First-principles data

| Formula | Symmetry | Case | Functional | Remark | Result | experiment |
|---|---|---|---|---|---|---|
| BiInSe3 | - | neutral v_Se (next to 1 Bi and 2 In) in a sheet, 20-atom simulation cell, with respect to the elemental phases | PBE+D3(BJ) | doubtful: it includes the strain energy of another functional's geometry | ΔE_f 2.21 eV | - |
| niobium disulfide (NbS2) | #136 | (001) surface, 9.9 Å slab | PBE | - | WF 4.87 eV | - |
| α-quartz germanium dioxide | #154 | - | HSE06 | - | calculated band gap E_g 5.09 eV | band gap 6.6 eV (hexagonal, quartz type) |
| In2Ga2PSb3 | #5 | - | PBE | - | formation energy from the elements -0.16 eV atom⁻¹ | - |
| CdZn2O3 | Imm2 | (010) surface, 15.3 Å film | PBE | - | average nearest-neighbor distance 2.001 angstrom; slab thickness between the outermost nuclei 13.79 angstrom; min. internuclear distance 1.879 angstrom | - |
| Y2BiSb | #123 | - | MACE-MPA-0 (machine-learned potential) | - | volume per atom 31.0 Å³ per atom | - |
| Ga3PSb2 | #44 | (010) surface, 6.3 Å slab | PBEsol | - | electron affinity 4.80 eV | - |
| Rh3Te4 | #12 | (110) surface, 7.6 Å slab | PBE | - | WF 4.66 eV | - |
| B1 scandium nitride | - | - | CHGNet 0.3.0 (machine-learned potential) | - | volume per atom 11.6 Å³ per atom | volume 10.94 Å³/atom (diffraction) |
| Cd2STe | #156 | (11-20) surface, 8.7 Å slab | PBE | doubtful: it includes the strain energy of another functional's geometry | specific surface energy 0.13 J/m^2 | - |
| TiSnO4 | #65 | - | MACE-MPA-0+D3(BJ) (machine-learned potential) | - | formation energy from the elements -2.55 eV atom⁻¹ | - |
| gallium phosphide (GaP) | - | (110) slab, ~10 Å thick, outermost P replaced by As | HSE06@PBE | - | ionization energy 5.40 eV | - |
| GeBiScTe4 | - | neutral v_Te (next to 3 Ge and 3 Sc) in a sheet, 28-atom simulation cell, with respect to the elemental phases | WC | doubtful: it includes the strain energy of another functional's geometry | ΔE_f 2.60 eV | - |
| SnGeTe2 | C2/m | - | PET-OMAD-S (machine-learned potential) | - | formation energy from the elements -0.19 eV atom⁻¹ | - |
| OsRu3B8 | Amm2 | - | LDA | - | cell parameter a 4.606 angstrom; unit-cell parameter b 5.670 angstrom; lattice parameter c 8.023 angstrom | - |
| TiNb2Al8 | #12 | - | r²SCAN+rVV10 | - | density of states within about 0.4 eV of the Fermi energy 0.419 states/eV per atom | - |